[PBEsol] tetragonal W₄Rh₅Zn in P4/mmm: density of states within about 0.4 eV of the Fermi energy = 0.517 states/eV per atom
[PBEsol] rhombohedral MgTi₃O₆ in R-3, (11-20) surface plane, d_slab = 5.2 Å: electron affinity = 3.89 eV
[HSE06] orthorhombic ZrGeSiN₄ in I2₁2₁2₁, neutral V_N center (4-fold site), 28-atom supercell, referenced to the pure elements (remark: doubtful: it includes the strain energy of another functional's geometry): defect formation enthalpy ΔHf = 2.87 eV
[PBEsol] CoTeMoO₆, two-dimensional crystal (remark: doubtful): calculated largest energy gap near the Fermi level = 0.286 eV
[PBEsol+DMFT] SrCo2PAs in I4mm, (100) surface, 7.6 Å film: largest long-lived d-shell local moment in the paramagnetic state = 0.327 μ_B, maximum instantaneous local moment of a d shell = 1.399 μ_B, effective mass enhancement = 1.422
[optB88-vdW] tetragonal RuPtNi₂Al₄ in P4mm, neutral V_Al center (next to 6 Al, 4 Ni and 4 Pt), 32-atom supercell, referenced to the pure elements (remark: doubtful: it includes the strain energy of another functional's geometry): defect formation enthalpy ΔHf = 1.45 eV
[PBEsol] rhombohedral ordered In₀.₅Ga₀.₅AlO₃ in R3m, Ge_Ga center, 1/4 substitution: substitutional energy = 2.08 eV
[r²SCAN] orthorhombic Ba₂Pd₃AgIn₄ in C222, neutral V_Ba center, 30-atom supercell, referenced to the pure elements: defect formation enthalpy ΔHf = 3.07 eV
[HSE06] tetragonal Hf₄C₃N in P4/mmm, (110) surface plane, d_slab = 9.2 Å: work function φ = 3.37 eV
[PBEsol] EuCuSb in P63/mmc: a = 4.423 Å, unit-cell edge length c = 8.221 Å; vs observed: a = 4.513, c = 8.546 Å (hexagonal ABC-type layered, single crystal, 300 K, single-crystal X-ray diffraction)
[r²SCAN] cubic Y₆Pt₁₃Ga₄ in Im-3m, Ni_Pt center (next to 6 Y), 1/26 substitution: substitutional energy = 2.25 eV
[r²SCAN] hexagonal SrTa₄O₁₁ in P6₃22, Y_Ta center (site 1 of 2), 1/8 substitution: total magnetic moment per cell = 2 μ_B, maximum local spin moment = 0.667 μ_B
[HSE06] La₂AuCu, thin (110)-oriented layer, roughly 8 angstroms thick, using the ordered phase's crystallographic axes, outermost gold atoms replaced by silver: work function φ = 2.98 eV
[r²SCAN+rVV10] rhombohedral ordered ZnIn₀.₅Al₁.₅O₄ in R-3m: calculated largest energy gap near the Fermi level = 3.467 eV, calculated gap between the highest occupied and lowest unoccupied levels = 3.467 eV
[optB88-vdW] tetragonal ordered In₀.₄Ga₀.₆P in I-4m2: calculated direct gap Eg,dir = 0.948 eV; vs observed: In0.4Ga0.6P (alloy, F-43m): optical gap = 1.85 eV (continuous film 3-3.5 nm thick on GaP(111), made by In ion implantation and annealing, optical absorption edge extrapolation)
[rVV10] monoclinic ordered Zr₀.₅Ti₀.₅Se₂ in P2/m, Bi_Ti center, 1/4 substitution: substitutional energy = 2.80 eV